Crystal, Space group, Case, Functional, Remark, Result, expt.
MgNb2Pt9, P4/mmm, -, PBEsol, without LO-TO splitting, highest-frequency Γ mode without LO–TO splitting 283 1/cm, -
C8H6Se2, P21/c, at 1.5 GPa, r2SCAN+D3(BJ), without LO-TO splitting, highest-frequency Γ mode without LO–TO splitting 3253 1/cm, -
Ge2TiTe4, "C2/m, #12", -, PBEsol+DMFT, -, largest long-lived d-shell local moment in the paramagnetic state 0.191 Bohr magnetons; largest equal-time local magnetic moment of any d shell 1.550 Bohr magnetons; quasiparticle mass enhancement 1.193, -
ZrCo5, F-43m, -, PBEsol, -, magnetization M 1.08 Bohr magnetons per atom, -
HfZr2S3Se3, "Cm, #8", -, r2SCAN+D3(BJ), -, "lattice constant a 19.28 Å; unit-cell edge length b 3.715 Å; lattice parameter c 6.017 Å; D_calc 5.347 g cm⁻³; avg. NN distance r_NN 2.588 Å; ∠(a, c) of the conventional cell 90.03 deg", -
Mn3Pt2Fe3 intermetallic, "R-3m, #166", under an applied pressure of 4.5 GPa, HSE06, not the ground state, theoretical bandgap energy 0.00 eV, -
CoAuCuBi3, P-3m1, -, PBEsol+DMFT, -, theoretical bandgap energy 0.00 eV, -
PdIn intermetallic, "P6/mmm, #191", -, HSE06, -, N(E) within ~0.2 eV of E_F 0.369 states/eV per atom; energy relative to the CsCl-type phase 49.50 meV atom⁻¹, -
LiSb3O4Br2, "Amm2, #38", -2% (100) biaxial strain, DD-RSH-CAM, -, theoretical smallest valence-to-conduction band gap at the same k-point 3.946 eV, -
HfFe2Pd9 intermetallic, "P4/mmm, #123", "(110) plane strained biaxially by +2%, remaining dimensions unchanged", HSE12s, -, theoretical bandgap energy 0.00 eV, -
PtNi15 intermetallic, "P-6m2, #187", -, SevenNet-l3i5 (machine-learned potential), -, modulus of rigidity (Hill average) 74.00 GPa; Hill-averaged Young's modulus 199.4 GPa; elastic stiffness coefficient c11 324.2 GPa; elastic stiffness coefficient c12 175.3 GPa; elastic stiffness coefficient c13 147.5 GPa; elastic stiffness coefficient c33 371.6 GPa, -
OF2, "Pnma, #62", under an applied pressure of 6 GPa, HSE06+D3(BJ), -, theoretical smallest valence-to-conduction band gap at the same k-point 5.068 eV, -
TiCu3 intermetallic, "Pm-3m, #221", -, EAM (force field), -, wavenumber of the lowest-lying optical phonon at the Brillouin zone centre (negative if imaginary) 143.3 1/cm, -
Al2TeSe4, "C2/m, #12", fixed Ga2TeSe4 cell, rVV10, -, theoretical smallest valence-to-conduction band gap at the same k-point 1.401 eV, -
B2PN, "I-42d, #122", -, WC, -, effective mass of electrons 0.34 mₑ, -
LiMgPtPb, F-43m, -, MACE-MPA-0 (machine-learned potential), without LO-TO splitting, highest-frequency Γ mode without LO–TO splitting 293 1/cm, -
SbNO, "I212121, #24", -3% strain applied along the [001] axis, HSE06, -, longest N–X distance (X = first-shell neighbor) 1.917 Å; strain averaged over the two transverse directions 1.077 %, -
BaSiF6, "R-3, #148", -, PBEsol, without LO-TO splitting, highest-frequency Γ mode without LO–TO splitting 726 1/cm, -
ZrGeO4, Cmmm, -, rigid-ion Morse (force field), -, atomic volume 11.1 Å³/atom, ZrGeO4 (I41/a): volume 10.41 Å³/atom (diffraction)
LiBa2CuSb2, P-6m2, -, evGW@r2SCAN, -, theoretical bandgap energy 0.88 eV, -
anosovite-type Ta3N5, -, -, HSE12s, -, theoretical smallest valence-to-conduction band gap at the same k-point 2.515 eV, -
Na2LaSbTe3S, "Pm, #6", -, PBEsol, -, theoretical bandgap energy 1.10 eV, -
copper cadmium hafnium selenide Cu2CdHfSe4, "P1, #1", -, PBEsol, -, configurational energy (I-42m ordering taken as zero) 60.16 meV atom⁻¹, -
iron nickel chloride FeNiCl6, "P-31m, #162", -, vdW-DF-cx, -, N(E) within ~0.2 eV of E_F 0.714 states/eV per atom; electron spin polarization in an energy window around E_F 65.91 %; maximum spin magnetic moment on a single atom 3.614 Bohr magnetons, -
Pb5S2Se2Te, "C2/m, #12", -, PBEsol, -, atomic volume 28.4 Å³/atom, -
In2Ga2ZnCuO8, "Pm, #6", -1% strain applied along the [010] axis, PBEsol, -, atomic volume 11.6 Å³/atom, -
pseudobrookite Ga2TiO5, -, -, revTPSS, -, lowest photon energy hν with α ≥ 10 μm⁻¹ 3.592 eV; R(589 nm) 15.66 %; index of refraction at 589 nm 2.310; extinction coefficient at 589 nm 0.000; index of refraction at 193 nm 2.355; extinction coefficient at 193 nm 1.475, -
ordered Mg0.5Zn0.5O, "R-3m, #166", -, PBEsol+D3, "doubtful: the pseudopotential, basis or grid may have caused an error", total-energy difference E − E_Cm -98.57 meV atom⁻¹, -
C4H12Br4FeP, "F-43m, #216", +2% (001) biaxial strain, r2SCAN+D3(BJ), without LO-TO splitting, highest-frequency Γ mode without LO–TO splitting 3136 1/cm, -
BaSrSbI, "R3m, #160", -, r2SCAN, -, formation energy -1.69 eV/atom, -
Gd4BiSbC4, "P4/mmm, #123", -, HISS, -, N(E) within ~0.2 eV of E_F 0.236 states/eV per atom; electron spin polarization in an energy window around E_F -3.97 %; maximum spin magnetic moment on a single atom 6.970 Bohr magnetons, -
BaRuGeO6, "P312, #149", -, LDA, -, N(E) within ~0.2 eV of E_F 0.651 states/eV per atom; electron spin polarization in an energy window around E_F 31.33 %; maximum spin magnetic moment on a single atom 0.654 Bohr magnetons, -